First-principles data

At the HSE06 level, delta-Pd2Al3 [#164] shows an average volume per atom of 16 Å³ per atom.
According to PET-MAD-S 1.6 (machine-learned potential), monoclinic lutetium tantalate (LuTaO4) [#13] (+0.8% uniaxial strain along [010]) has an average volume per atom of 12 Å³ per atom. In experiments on unstrained LuTaO4 (P2/c), the volume is 11.92 Å³/atom (diffraction).
At the MACE-MPA-0 (machine-learned potential) level, monoclinic Mo3Si4Ge2 [#5] shows an average volume per atom of 14 Å³ per atom.
According to LDA, monoclinic InGaB2P3Sb [#8] has an average volume per atom of 18 Å³ per atom.
According to LDA, SnBi2S2Te2 [R3m] has an average volume per atom of 28 Å³ per atom.
According to r2SCAN, rhombohedral Ba3SiSeS3O [#160] has an average volume per atom of 29 Å³ per atom.
According to PET-OMat-S (machine-learned potential), Sc2SbSe [R-3m] has an average volume per atom of 23 Å³ per atom.
According to r2SCAN, tetragonal Cs2MoF5 [#123] (-0.75% biaxial strain in the (001) plane) (remark: not the ground state) has an average volume per atom of 23 Å³ per atom.